Computed values

With revPBE, we obtain for hcp Rh (space group P63/mmc) a near-Fermi-level density of states (DOS, window half-width ≈ 0.2 eV) of 1.750 states/eV per atom.

Calculations on tetragonal ordered Sc0.75Ga0.25N (space group P4/mmm) (at the lattice parameters of Sc3InN4) with HSE06 yield a theoretical direct gap E_g,dir of 1.367 eV.

With PBEsol, we obtain for orthorhombic Zn4SSe2Te (space group Pmm2) (uniaxial ε_[100] = +2%, ε_⊥ = 0) an avg. NN distance r_NN of 2.445 angstrom, a shortest Zn nearest-neighbour distance of 2.377 angstrom and a largest Zn–ligand distance in the first coordination shell of 2.596 angstrom.

With rSCAN, we obtain for 3C-metallic silver a cell volume per atom of 17.2 Å3/atom. In experiments on it, the volume is 17.05 Å³/atom (293 K, diffraction).

Calculations on monoclinic Ge11Si3 (space group Cm) with LDA (remark: doubtful: it includes the strain energy of another functional's geometry) yield a formation enthalpy of 0.01 eV atom⁻¹.

With rVV10, we obtain for hexagonal NbW3Se8 (space group P-6m2) (+3% biaxial strain parallel to (0001)) a near-Fermi-level density of states (DOS, window half-width ≈ 0.4 eV) of 0.245 states/eV per atom, a strain energy per atom of 22.80 meV per atom and a mean in-plane normal stress in the tension-positive convention of 5.343 GPa.

With PBE+D3(BJ), we obtain for tetragonal stannic fluoride (space group I4/mmm) (pressure: 2 GPa) (remark: doubtful) a m_h* (harmonic average over directions) of 3.187 m_0.

With PBE, we obtain for hexagonal YCd2 (space group P6/mmm) (+3% biaxial strain parallel to (11-20)) a perpendicular strain ε_⊥ along the (11-20) normal of -1.651 %.

Calculations on orthorhombic Mn2SnS4 (space group Cmmm) with PBEsol yield a length of lattice vector a of 7.138 angstrom, a b-axis length of 10.21 angstrom, a lattice parameter c of 3.607 angstrom, a volumetric mass density of 4.508 g/cm3, an avg. NN distance r_NN of 2.542 angstrom and a shortest S nearest-neighbour distance of 2.537 angstrom. Experimentally, it has a = 7.407, b = 10.475, c = 3.667 Å (single crystal, single-crystal and powder X-ray diffraction, on the paper's own axes). Experimentally, Mn2SnS4 (tetragonal) has a density of 4.15 g/cm³ (calculated from X-ray cell).

Calculations on monoclinic Y2GeSiO7 (space group Pm) with MACE-MPA-0 (machine-learned potential) yield a formation enthalpy of -3.06 eV atom⁻¹.

With WC, we obtain for a sheet of InSbSe2Te (remark: doubtful) an electron affinity of 5.09 eV.

Calculations on CrB-type scandium monosilicide with revTPSS yield a near-Fermi-level density of states (DOS, window half-width ≈ 0.2 eV) of 0.513 states/eV per atom and a mean carrier speed at the Fermi energy of 4.324 10⁵ m/s.